Simulation summary

crystal; symmetry; experimental value; method; result
NaInS2; R-3m; -; r2SCAN+rVV10; "crystal density 4.06 g/cm3; energy relative to competing phases -81 meV atom⁻¹; atomization energy per atom 3.60 eV atom⁻¹"
Li2AuP; C2/c, monoclinic; -; HSE06 with spin-orbit coupling; HSE06 lowest direct band gap minus fundamental band gap, both including spin–orbit coupling 0.01 eV
CaCo2Ni3; P6/mmm; -; r2SCAN meta-GGA; net magnetization 0.93 μB/atom
hexagonal FeInO3; P63/mmc, hexagonal; volume 11.67 Å³/atom (296 K, diffraction); HSE06 hybrid DFT; V/N 11.7 Å³ per atom
Gd2BiAuO6; P-1, triclinic; -; r2SCAN meta-GGA; "maximum on-site magnetic moment 6.84 μ_B; saturation magnetisation μ_0M_s 0.00 T; min(E_non-FM) − E_FM -2 meV per magnetic atom"
CsBaTa2S6; Cm; -; r2SCAN meta-GGA; V/N 25.6 Å³ per atom
BeFeF5; C2/c; -; a test of r2SCAN+U's magnetic order (no splitting calculated); average altermagnetic spin splitting (HSE06) 0.000 eV
V2Mn4AlAs; P4/mmm; -; r2SCAN meta-GGA; net magnetization 1.20 μB/atom